{"formula": "Si4GeC3", "sg": "P-43m", "case": "-1.6% biaxial strain in the (001) plane", "xc": "optB88-vdW", "volume [Å³/atom]": 12.6}
{"formula": "ordered ZnSn0.5Si0.5N2", "sg": "I-4, #82", "xc": "DFT (LDA)", "mean electron mass [m_e]": 0.23}
{"formula": "Ag2ZnSiS4", "sg": "Pc, #7", "case": "-3% uniaxial strain along [001]", "xc": "HISS", "volume [Å³/atom]": 20.7}
{"formula": "CrB-type VB", "case": "-1.2% biaxial strain in the (100) plane", "xc": "DFT (r2SCAN)", "lattice constant a [Å]": 3.050, "lattice constant b [Å]": 7.909, "lattice constant c [Å]": 2.922, "density [g/cm³]": 5.819, "mean distance to the nearest neighbour [Å]": 1.993, "shortest distance from B to its first shell of neighbours [Å]": 1.771, "lab value": "VB (Cmcm): a = 3.062, b = 8.05, c = 2.973 Å (295 K, diffraction, on the paper's own axes); unstrained VB (orthorhombic, Cmcm): density = 5.6 g/cm³ (theoretical density)"}
{"formula": "Cu3AsSe3S", "sg": "R3m, #160", "xc": "DFT (LDA)", "volume [Å³/atom]": 19.7}
{"formula": "CaAg3Ga2", "sg": "Cmmm, #65", "xc": "rev-vdW-DF2", "volume [Å³/atom]": 19.9}
{"formula": "pyrite IrO2", "xc": "DFT (r2SCAN)", "calculated band gap [eV]": 0.00, "lab value": "IrO2 (rutile, P42/mnm): band gap = 0 eV (metallic, no gap)"}
{"formula": "GeNb3C3Sn", "sg": "Pmm2, #25", "xc": "rVV10", "density of states within about 0.2 eV of the Fermi level [states/eV per atom]": 0.502}
{"formula": "K2LiIrCl6", "sg": "I4/m, #87", "xc": "DFT (PBEsol)", "density [g/cm³]": 3.577, "mean distance to the nearest neighbour [Å]": 2.519, "lattice constant a [Å]": 6.658, "lattice constant c [Å]": 10.27, "mean distance from the K site to its 12 nearest neighbours [Å]": 3.448}
{"formula": "HfZr2VN4", "sg": "I4/mmm", "xc": "DFT (PBEsol)", "remark": "not the ground state", "density of states within about 0.2 eV of the Fermi level [states/eV per atom]": 0.457, "spin polarisation near the Fermi level [%]": 26.65, "largest spin moment on one atom [μB]": 1.332}
{"formula": "SnNiSb", "sg": "F-43m", "xc": "MACE-MPA-0 (machine-learned potential)", "remark": "without LO-TO splitting", "top optical phonon [cm-1]": 133}
{"formula": "TiRu", "sg": "Cmmm, #65", "xc": "r²SCAN+rVV10", "volume [Å³/atom]": 14.5, "lab value": "TiRu (Pm-3m): volume = 14.42 Å³/atom (diffraction)"}
{"formula": "chalcopyrite CdSiAs2", "xc": "DFT (r2SCAN)", "calculated band gap [eV]": 1.08, "lab value": "band gap = 1.55 eV (chalcopyrite, 298 K, direct)"}
{"formula": "ordered Mg0.25Cd0.75S", "sg": "P-43m, #215", "xc": "r²SCAN+D3(BJ)-ATM", "mean electronic relative permittivity": 4.946, "long-wavelength refractive index (mean over directions)": 2.224, "birefringence (extraordinary less ordinary index)": 0.000}
{"formula": "Rb3YBr6", "sg": "R-3, #148", "xc": "DFT (r2SCAN)", "volume [Å³/atom]": 41.3}
{"formula": "CaLi2", "sg": "Fd-3m, #227", "case": "on the lattice of CaAl2", "xc": "DFT (PBEsol)", "density of states within about 0.2 eV of the Fermi level [states/eV per atom]": 0.845, "Drude plasma energy (mean over directions) [eV]": 4.406, "resistivity times mean free path, ρλ (mean over directions) [10⁻¹⁶ Ω m²]": 10.88}
{"formula": "Sr5MgS6", "sg": "C2/m, #12", "case": "+1.2% uniaxial strain along [010]", "xc": "DFT (r2SCAN)", "remark": "without LO-TO splitting", "top optical phonon [cm-1]": 264}
{"formula": "TiCuSiP", "sg": "P4/nmm, #129", "xc": "DFT (PBEsol)", "remark": "without LO-TO splitting", "top optical phonon [cm-1]": 403}
{"formula": "K2ScRuO6", "sg": "Amm2", "xc": "MACE-MPA-0 (machine-learned potential)", "bulk modulus [GPa]": 43}
{"formula": "Al3Ru2", "sg": "P-3m1, #164", "xc": "hybrid DFT (HSE06)", "remark": "without LO-TO splitting", "top optical phonon [cm-1]": 370}
{"formula": "Ir5Ni", "sg": "P4/mmm, #123", "xc": "hybrid DFT (HSE06)", "volume [Å³/atom]": 13.4}
{"formula": "alpha-MoTe2", "case": "+0.75% uniaxial strain along [1-100]", "xc": "rev-vdW-DF2", "lattice constant a [Å]": 3.568, "lattice constant c [Å]": 14.08, "density [g/cm³]": 7.549, "mean distance to the nearest neighbour [Å]": 2.739, "shortest distance from Te to its first shell of neighbours [Å]": 2.739, "longest distance from Te to its first shell of neighbours [Å]": 2.744, "lab value": "unstrained MoTe2 (2H, P63/mmc): a = 3.519, c = 13.964 Å (slightly Te-deficient, MoTe2-x with x 0.01-0.1); unstrained MoTe2 (P63/mmc): density = 7.7 g/cm³"}
{"formula": "Ca2Pt2Cd", "sg": "C2/m, #12", "xc": "DFT (PBEsol)", "volume [Å³/atom]": 21.7}
{"formula": "Sr2CuO3", "sg": "Immm, #71", "xc": "hybrid DFT (HSE06)", "remark": "without LO-TO splitting", "top optical phonon [cm-1]": 518}